DFT results

## Au5Ba (P6/mmm, hexagonal)
LDA results
volume: 20.8 Å³ per atom
expt.: volume = 21.23 Å³/atom (diffraction)

## W3GeSi5 (Cm), +2.4% biaxial strain in the (001) plane
PBEsol results
volume: 14.1 Å³ per atom

## GdYO3 (P3m1, trigonal)
PBEsol results
volume: 13.6 Å³ per atom

## Ca4PdO6 (R-3c)
r2SCAN results
volume: 12.7 Å³ per atom

## cubic ZnTe, under biaxial strain of -2% in the (110) plane
LDA results
volume: 26.7 Å³ per atom
expt.: unstrained ZnTe (F-43m): volume = 28.08 Å³/atom (diffraction)

## Hf2CaSrO6 (P4/mmm, tetragonal)
SevenNet-l3i5 (machine-learned potential) results
volume: 14.0 Å³ per atom

## SnFeS3 (R3m, rhombohedral)
rev-vdW-DF2 results
remark: not the ground state
volume: 18.7 Å³ per atom

## TlSbO3 (R-3)
MACE-MPA-0 (machine-learned potential) results
volume: 20.1 Å³ per atom
expt.: TlSbO3 (P6322): volume = 17.40 Å³/atom (diffraction)